Computed values

crystal	symmetry	system	functional	V/N [Å³/atom]	observed
TiZr3O8	P-43m, No. 215	(001) plane strained biaxially by -1.6%	DFT (r2SCAN)	11	-
TiIr	Cmmm	-	optB88-vdW	15	TiIr (P4/mmm): volume = 14.74 Å³/atom (diffraction)
CdHg2In3Sb3Se3	Cm	-	DFT (r2SCAN)	32	-
InAl5AsSb5	P3m1	at 6 GPa	B1WC	26	-
ZrSnSe3Te	P3m1, No. 156	-	DFT-LDA	25	-
211 MAX phase vanadium aluminum carbide	-	-	hybrid DFT (HSE06)	12	-
B5N2P2As	I-4m2	at 7.5 GPa	PET-OMat-S (machine-learned potential)	9	-
Al3Ga2PtSc3	P-62m, No. 189	-	AM05	17	-
MgAgVO4	I-4	-	hybrid DFT (HSE06)	16	-
Al4Ni2IrPt	Pmm2, No. 25	-	MACE-MPA-0 (machine-learned potential)	13	-
Zr3C	Immm, No. 71	-	SevenNet-0 (machine-learned potential)	20	-
SiSTe	R-3m, No. 166	-	HSE06+D3(BJ)	21	-